Calculated properties

Calculations on GeMoTe3 [R-3] with r²SCAN+rVV10 yield a formation energy of -0.08 eV/atom.
Calculations on B5PAs2Sb2 [Imm2] with PET-OMat-S (machine-learned potential) yield a lowest optical phonon at the zone centre (negative if imaginary) of 96.49 cm⁻¹.
With DFT-PBEsol, we obtain for tetragonal intermetallic TaVAl2 [P4/mmm] a formation energy of -0.19 eV/atom.
With DFT (LDA), we obtain for VNi5 [C2/m] (+1% uniaxial strain along [001]) a density of states within about 0.2 eV of the Fermi level of 1.038 states/eV per atom.
Calculations on rhombohedral Cd6HgTe7 (cadmium mercury telluride) [R3m] with vdW-DF-cx yield a calculated band gap of 0.38 eV.
Calculations on tetragonal SnSi7 (tin silicide) [I-42m] with GFN1-xTB (tight binding) yield a volume of 22.9 Å³/atom.
Calculations on cubic HfTi3Rh4As4 (hafnium titanium rhodium arsenide) [P-43m] with PET-OMAD-S (machine-learned potential) yield a transverse speed of sound in a polycrystal of 2.590 km/s and an elastic Debye temperature of 337.3 K.
Calculations on tetragonal Cu2GaBSe4 [I-4] with DFT-HSE06 yield a lattice constant a of 5.475 Å, a lattice constant c of 10.41 Å, a density of 5.569 g/cm³, a mean distance to the nearest neighbour of 2.210 Å and a mean distance from Se to its nearest neighbour of 2.078 Å.
Calculations on orthorhombic intermetallic CrNi5 [Cmmm] with DFT-HSE06 (remark: doubtful) yield a volume of 11.8 Å³/atom.
With PET-OMAD-S (machine-learned potential), we obtain for rhombohedral RbLi2PBr6 [R-3] a volume of 30.6 Å³/atom.
With mBJ, we obtain for orthorhombic Mg2PN3 [Cmc21] a calculated band gap of 5.27 eV. Experiment gives it a band gap of 5.3 eV (powder, N K-edge X-ray emission and absorption spectroscopy).
With DFT-HSE06, we obtain for tetragonal BiAlO3 (bismuth aluminum oxide) [P4mm] (at 20 GPa) a calculated band gap of 2.95 eV.